Computed values

Within r2SCAN, half-Heusler CoTiSb is found to have a largest eigenvalue of κ_lat (r2SCAN, phonon BTE, T = 300 K) of 24.97 W/m·K.
Within r2SCAN, Na3Li3As2 (P21/m) is found to have a largest eigenvalue of κ_lat (r2SCAN, phonon BTE, T = 300 K) of 1.69 W/m·K.
Within r2SCAN, sulvanite-type TaCu3Te4 (temperature: 300) is found to have a largest eigenvalue of κ_lat (r2SCAN, phonon BTE, T = 300 K) of 4.43 W/m·K, an isotopically pure average lattice thermal conductivity at 300 K (r2SCAN, BTE) of 4.48 W/m·K, a τ_4ph⁻¹/τ_tot⁻¹ for heat-carrying modes (r2SCAN-BTE, T = 300 K) of 8.2 %, a Λ at κ_cum/κL = 0.5 (r2SCAN phonon BTE, 300 K) of 69.1 nm, an a-axis lattice thermal conductivity at 300 K (r2SCAN, phonon BTE) of 4.43 W/m·K and a lattice thermal cond. κ_latt ∥ b (T = 300 K, r2SCAN, Boltzmann eq.) of 4.43 W/m·K.
Experiment gives TaAlO4 (C2/m) a thermal conductivity of 3.9 W/(m K) (polycrystal, 94.5% dense, 298 K, laser flash with DSC heat capacity). Within r2SCAN, alumotantite (TaAlO4) (temperature: 300) is found to have a largest eigenvalue of κ_lat (r2SCAN, phonon BTE, T = 300 K) of 14.02 W/m·K, an isotopically pure average lattice thermal conductivity at 300 K (r2SCAN, BTE) of 11.23 W/m·K, a τ_4ph⁻¹/τ_tot⁻¹ for heat-carrying modes (r2SCAN-BTE, T = 300 K) of 4.7 %, a Λ at κ_cum/κL = 0.5 (r2SCAN phonon BTE, 300 K) of 48.3 nm, an a-axis lattice thermal conductivity at 300 K (r2SCAN, phonon BTE) of 14.02 W/m·K and a lattice thermal cond. κ_latt ∥ b (T = 300 K, r2SCAN, Boltzmann eq.) of 6.91 W/m·K.
Within r2SCAN, BaZnBr4 (Pnna) (temperature: 300) is found to have a largest eigenvalue of κ_lat (r2SCAN, phonon BTE, T = 300 K) of 0.60 W/m·K, an isotopically pure average lattice thermal conductivity at 300 K (r2SCAN, BTE) of 0.50 W/m·K, a τ_4ph⁻¹/τ_tot⁻¹ for heat-carrying modes (r2SCAN-BTE, T = 300 K) of 18.0 %, a Λ at κ_cum/κL = 0.5 (r2SCAN phonon BTE, 300 K) of 10.4 nm, an a-axis lattice thermal conductivity at 300 K (r2SCAN, phonon BTE) of 0.60 W/m·K and a lattice thermal cond. κ_latt ∥ b (T = 300 K, r2SCAN, Boltzmann eq.) of 0.52 W/m·K.
MgSnSb2 (I-42d) (temperature: 300) was studied in r2SCAN+rVV10, where its largest eigenvalue of κ_lat (r2SCAN, phonon BTE, T = 300 K) equals 8.00 W/m·K, its isotopically pure average lattice thermal conductivity at 300 K (r2SCAN, BTE) equals 8.03 W/m·K, its τ_4ph⁻¹/τ_tot⁻¹ for heat-carrying modes (r2SCAN-BTE, T = 300 K) equals 18.6 %, its Λ at κ_cum/κL = 0.5 (r2SCAN phonon BTE, 300 K) equals 330.8 nm, its a-axis lattice thermal conductivity at 300 K (r2SCAN, phonon BTE) equals 7.87 W/m·K and its lattice thermal cond. κ_latt ∥ b (T = 300 K, r2SCAN, Boltzmann eq.) equals 7.87 W/m·K.
Within r2SCAN, GaZnPS (R3m) is found to have a largest eigenvalue of κ_lat (r2SCAN, phonon BTE, T = 300 K) of 33.05 W/m·K.
Within r2SCAN, X1-La2SiO5 is found to have a largest eigenvalue of κ_lat (r2SCAN, phonon BTE, T = 300 K) of 3.63 W/m·K.